zirconium niobium nitride (ZrNbN2) [P4/mmm], -4.5% isotropic strain within the (001) plane / revPBE / DOS within ~0.2 eV of E_F 0.380 states/eV per atom / average electron speed at the Fermi level 8.961 10⁵ m/s / elastic strain energy 110.4 meV/atom / mean biaxial stress (tension positive) -38.10 GPa
L12 Fe3Ni, -2.4% isotropic strain within the (111) plane / EAM (force field) / mean atomic volume 10.2 A^3/atom
InVP2Br2 [P-6m2] / PBE+D3(BJ) / crystal density 4.697 g/cm³ / mean distance to the closest neighbouring atom 2.604 Å / cell length a 3.670 Å / lattice parameter c 11.75 Å / mean Br-site bond distance (CN = 3) 2.914 Å
10H-ZnS [P63mc], -0.8% biaxial strain in the (10-10) plane / LDA / theoretical bandgap 1.97 eV; vs measured: unstrained ZnS (sphalerite, F-43m): band gap 3.6 eV (at Γ)
RuCuAl [F-43m] / PBEsol (remark: without LO-TO splitting) / highest phonon wavenumber at q = 0 (without LO–TO splitting) 288 cm-1
antiperovskite Co3ZnC / PW91 / DOS within ~0.2 eV of E_F 1.028 states/eV per atom / maximum spin magnetic moment on a single atom 0.000 Bohr magnetons
InAlN2 [R3m], at 6 GPa / PBEsol / volumetric change -3.401 %
Sn2OH2 [C2/m], +1.5% biaxial strain in the (010) plane / HSE06@PBE / theoretical bandgap 0.79 eV
Ga2PAs [P3m1] / r2SCAN+rVV10 / effective mass of electrons 0.18 m_e
ScSb3Se2Te4, sheet / PBE (remark: doubtful) / ionization potential 4.84 eV
cadmium metastannate [R32], uniaxially strained by +2.25% along [1-100] / HSE06@PBE / theoretical bandgap 1.99 eV; vs measured: unstrained CdSnO3 (Pnma): optical gap 3.0 eV (at an unstated temperature)
ordered Si0.25Ge0.75 [R3m] / GFN1-xTB (tight binding) / mean atomic volume 23.7 A^3/atom
KLiTa2O6 [R32], at 2 GPa / r2SCAN / mean atomic volume 11.9 A^3/atom
ordered Hf0.75Ti0.25N [Pm-3m] / PBEsol / DOS within ~0.2 eV of E_F 0.363 states/eV per atom
tungsten niobium chromium nitride (W2NbCrN4) [P3m1], -2% isotropic strain within the (0001) plane / PBEsol / mean atomic volume 9.4 A^3/atom
cubic gallium phosphide / PBEsol / Voigt–Reuss–Hill shear modulus 52.69 GPa / VRH-averaged elastic modulus E 130.9 GPa / C11 134.0 GPa / C12 59.81 GPa / C44 66.65 GPa; vs measured: shear modulus 56.5 GPa, Young's modulus 142 GPa, C11 141.2 GPa (zincblende, single crystal, 300 K, n-type, 1-8e16 cm-3), C12 62.03 GPa (zinc blende, 300 K), C44 70 GPa
GaAl2As2Bi [P3m1] / r2SCAN / DOS within ~0.2 eV of E_F 0.033 states/eV per atom / Voigt–Reuss–Hill shear modulus 35.46 GPa / VRH-averaged elastic modulus E 88.99 GPa / C11 112.1 GPa / C12 37.06 GPa / C13 29.54 GPa
lanthanum yttrium aluminum oxide (La2YAlO6) [C2/m] / PBEsol (remark: doubtful: it includes the strain energy of another functional's geometry) / ΔE_f -3.50 eV/atom
magnesium copper oxide (Mg2Cu3O5) [Imm2] / r2SCAN+rVV10 / DOS within ~0.2 eV of E_F 0.755 states/eV per atom
Mo4SSe3Te4 [P3m1] / PET-OMat-S+D3(BJ) (machine-learned potential) (remark: without LO-TO splitting) / highest phonon wavenumber at q = 0 (without LO–TO splitting) 417 cm-1
indium gallium aluminum antimonide (InGa2AlSb4) [Pmm2], at p = 2 GPa / PBEsol / minimum optical phonon frequency ω_min at the Γ point (imaginary modes negative) 33.96 cm-1
ordered Sb2Se0.5Te2.5 [C2/m], uniaxially strained by -0.5% along [100] / PET-OMAD-S (machine-learned potential) / elastic strain energy 0.063 meV/atom / σ (uniaxial, tension positive) -0.135 GPa
SnSi2C3 [Imm2] / rev-vdW-DF2 / ΔE_f 0.57 eV/atom
manganese nickel fluoride (MnNi3F8) [P2/m], -0.8% isotropic strain within the (001) plane / PET-OMat-S (machine-learned potential) / elastic strain energy 0.601 meV/atom / mean biaxial stress (tension positive) -0.937 GPa